Calculated properties

| Compound | Symmetry | Case | measured | Theory | Remark | Result |
|---|---|---|---|---|---|---|
| Nb4Ni4SiGe3 | I4mm | -0.75% uniaxial strain along [110] | - | SevenNet-0 (machine-learned potential) | - | wavenumber of the lowest-lying optical phonon at the Brillouin zone centre (negative if imaginary) 55.27 cm^-1 |
| Ba2CuO2F | R-3m | +2% biaxial strain in the (0001) plane | - | SevenNet-l3i5 (machine-learned potential) | - | E(ε) − E(0) 3.072 meV per atom; mean in-plane stress (negative in compression) 1.046 GPa |
| InGa4P3Sb2 | R3m | - | - | r²SCAN50 | - | calculated VBM–CBM gap 2.38 eV |
| LuZrN2 | R-3m | - | - | MACE-MPA-0 (machine-learned potential) | without LO-TO splitting | highest Γ-point phonon frequency 554 cm^-1 |
| GaB3As2PSb | Cm | - | - | PET-OMat-S (machine-learned potential) | - | Debye temperature ΘD from the average sound velocity 483.5 K |
| cubic spinel MgV2O4 | - | - | - | r2SCAN | not the ground state | magnetization M 0.57 Bohr magnetons per atom |
| W4Pt | R-3m | on the lattice of V4Pt | - | v2-sregTM | - | density of states within about 0.2 eV of the Fermi energy 0.770 states/eV per atom |
| HfFe2Pd9 | P-3m1 | - | - | optB88-vdW | not the ground state; doubtful: it includes the strain energy of another functional's geometry | ΔE_mix vs. Pm-3m FePd3 and Pm-3m HfPd3 9.744 meV per atom |
| IrGe2 | Fm-3m | - | - | PBEsol | - | formation energy from the elements -0.26 eV/atom |
| CePdSb | P63/mmc | - | - | HSE06 | - | V/N 24.8 Å³ per atom |
| M-YTaO4 | - | - | highest zone-centre phonon = 825 cm⁻¹ (powder, Raman at room temperature) | MACE-MPA-0 (machine-learned potential) | without LO-TO splitting | highest Γ-point phonon frequency 781 cm^-1 |
| Zr8CN | Fm-3m | - | - | TPSS | - | density of states within about 0.2 eV of the Fermi energy 1.012 states/eV per atom |
| Ca2CdIBr5 | Cm | - | - | r²SCAN+D3(BJ) | - | V/N 32.7 Å³ per atom |
| PtCoO2 | R-3m | +4.5% shear strain between [1-100] and [11-20] | - | r²SCAN+SOC | - | density of states within about 0.2 eV of the Fermi energy 0.116 states/eV per atom; E(ε) − E(0) 6.978 meV per atom; shear stress 4.962 GPa |
| AgTlSe2 | R-3m | -1.2% biaxial strain in the (11-20) plane | - | PBEsol | - | ε⊥ (normal to the (11-20) plane) 1.285 % |
| CdI2-type ZrTe2 | - | +4.5% uniaxial strain along [1-100], other dimensions held | - | rVV10 | - | wavenumber of the lowest-lying optical phonon at the Brillouin zone centre (negative if imaginary) 92.63 cm^-1 |
| RbKZn2As2 | P-3m1 | - | - | LDA | - | formation energy from the elements -0.45 eV/atom |
| N | P63/mmc | at 0.5 GPa | N2 (Pa-3) at ambient pressure: highest zone-centre phonon = 2328 cm⁻¹ (Raman) | HSE06+D3 | without LO-TO splitting | highest Γ-point phonon frequency 2559 cm^-1 |
| Al6N5P | P31m | - | - | EV93 | - | average electronic part of the relative permittivity 5.344; directionally averaged long-wavelength refractive index 2.312; ne − no 0.084 |
| CaAuMnSi2 | I-4m2 | - | - | HSE06 | - | density of states within about 0.2 eV of the Fermi energy 0.195 states/eV per atom; DOS spin polarization near EF 20.54 %; Hill shear modulus 50.49 GPa; Young's modulus E in the Hill approximation 126.8 GPa; elastic stiffness constant C11 157.2 GPa; elastic stiffness constant C12 34.40 GPa |
| La2O2Te | P-3m1 | - | - | r2SCAN | - | formation energy from the elements -3.19 eV/atom |
| Nb3Co4Zn | R-3m | - | - | PBEsol | - | density of states within about 0.2 eV of the Fermi energy 0.826 states/eV per atom; DOS spin polarization near EF 4.31 %; Hill shear modulus 38.23 GPa; Young's modulus E in the Hill approximation 108.0 GPa; elastic stiffness constant C11 298.0 GPa; elastic stiffness constant C12 168.3 GPa |
| Sr4GeTe5 | I4/mmm | - | - | PBEsol | - | Debye temperature ΘD from the average sound velocity 213.0 K |
| PtAg3 | Pm-3m | +1% biaxial strain in the (111) plane | - | EAM (force field) | - | wavenumber of the lowest-lying optical phonon at the Brillouin zone centre (negative if imaginary) 96.73 cm^-1 |